When MgTa2O6 (P42/mnm) is measured, a = 4.714, c = 9.204 Å (300 K, powder X-ray diffraction). Calculations on trirutile-type magnesium tantalate with B3LYP yield a lattice parameter a of 4.758 Å and a c-axis length of 9.246 Å.